We ran HSE06+D3 on Hf4SnS3Se7 (P3m1) and found that its volume is 24.9 Å³ per atom.
We ran HSE06+D3(BJ) on YFeI (P-3m1, trigonal) (in the YGaI lattice) and found that its magnetic moment is 0.69 μB per atom.
When ZrS3 (zirconium trisulfide) (P21/m, monoclinic) (shear strain of +6.75% between the [001] and [010] directions) is calculated with HSE06+D3, the electron effective mass is 0.66 electron masses.
We ran PBEsol on Pb2MgZnTe4 (Pmmm, orthorhombic) and found that its formation energy is -0.33 eV per atom.
We ran r²SCAN on Ba2Cu2PAs (P-6m2, hexagonal) (+3% biaxial strain in (10-10), no Poisson relaxation) (remark: doubtful) and found that its energy relative to the unstrained cell is 17.35 meV/atom.
We ran HSE06 on CdPb3SSe3 (Immm, orthorhombic) (Imm2-ordered, unlike-pair fraction 42%) (remark: doubtful: it includes the strain energy of another functional's geometry) and found that its energy relative to the Amm2 order is 4.734 meV/atom.
When Ge3SiC2 (Imm2, orthorhombic) is calculated with r²SCAN, the lattice constant a is 3.369 Å, the lattice constant b is 3.611 Å, the lattice constant c is 15.33 Å, the density is 4.808 g/cm³, the mean distance to the nearest neighbour is 2.105 Å and the shortest distance from Si to its first shell of neighbours is 2.313 Å.
We ran WC on BiCuHf2N4 (Cmcm) (remark: doubtful: the gap is so narrow that the bands may be crossed or inverted) and found that its calculated smallest direct gap is 0.597 eV.
When WTa5Ti2 (P-4m2, tetragonal) is calculated with r²SCAN, the bulk modulus is 196 GPa.
In experiments on unstrained Mo3Pt (Pm-3n), the volume is 15.50 Å³/atom (diffraction). We ran MS1 on A15 Mo3Pt (Pm-3n) (+2% biaxial strain in the (001) plane) and found that its volume is 15.8 Å³ per atom.
When In2BPAs2 (Pm, monoclinic) is calculated with r²SCAN, the density is 5.192 g/cm³, the mean distance to the nearest neighbour is 2.280 Å, the lattice constant a is 7.603 Å, the lattice constant b is 3.864 Å, the lattice constant c is 9.187 Å and the β of the conventional cell is 93.38 °.
When Rb2CuPo2 (Ibam, orthorhombic) is calculated with r²SCAN, the volume is 40.3 Å³ per atom.
We ran r²SCAN on MoCr2AlC2 (P63/mmc, hexagonal) and found that its elastic constant C13 is 79.92 GPa, its elastic constant C33 is 300.8 GPa, its elastic constant C44 is 109.0 GPa, its largest spin moment on one atom is 1.936 μB, its Poisson's ratio (Hill average) is 0.220 and its longitudinal speed of sound in a polycrystal is 7.201 km/s.
When Ca4Mg2As2BiSb (Cm) (+0.5% uniaxial strain along [001]) is calculated with r²SCAN, the electron effective mass is 0.34 electron masses.
We ran HSE06 on Lu2SiSe (R-3m) and found that its calculated band gap is 0.00 eV.
We ran r²SCAN on VW2Pd12 (I4/m, tetragonal) and found that its formation energy is -0.12 eV per atom.
When HfFe4Zn2Ge (P4/mmm, tetragonal) is calculated with MACE-MPA-0 (machine-learned potential), the volume is 13.3 Å³ per atom.
When FeZn6Ga6 (C2/m) is calculated with PBEsol, the density of states within about 0.4 eV of the Fermi level is 0.442 states/eV per atom, the spin polarisation near the Fermi level is -16.22 % and the largest spin moment on one atom is 0.738 μB.
When Ag2AuSb4 (C2/m, monoclinic) is calculated with LDA, the density of states within about 0.2 eV of the Fermi level is 0.474 states/eV per atom, the shear modulus (Hill average) is 10.33 GPa, the Young's modulus (Hill average) is 29.83 GPa, the Poisson's ratio (Hill average) is 0.443, the longitudinal speed of sound in a polycrystal is 3.371 km/s and the transverse speed of sound in a polycrystal is 1.077 km/s.
We ran DD-RSH-CAM+SOC on C2H4N2S2 (P21/c, monoclinic) and found that its calculated smallest direct gap is 4.523 eV.
We ran r²SCAN on PdCu (Pmmn) (on the lattice of PdAg) (remark: doubtful: the average over energy may be far from the value at the Fermi level itself, and can even change the other way) and found that its density of states within about 0.2 eV of the Fermi level is 0.570 states/eV per atom.
When pyrite-type GeN2 (+1% biaxial strain in (001), no Poisson relaxation) is calculated with HSE06, the calculated smallest direct gap is 4.122 eV.
When GaAl7P2As6 (Pm) (+1% biaxial strain in the (100) plane) is calculated with r²SCAN, the hole mass (harmonic mean over directions) is 0.293 m_e, the energy relative to the unstrained cell is 1.987 meV/atom and the mean in-plane stress, positive in tension is 1.437 GPa.
We ran r²SCAN on SrCaHf2O6 (P4/mmm, tetragonal) and found that its density is 7.062 g/cm³, its mean distance to the nearest neighbour is 2.207 Å, its lattice constant a is 4.087 Å, its lattice constant c is 8.173 Å and its mean distance from the Ca site to its 12 nearest neighbours is 2.875 Å.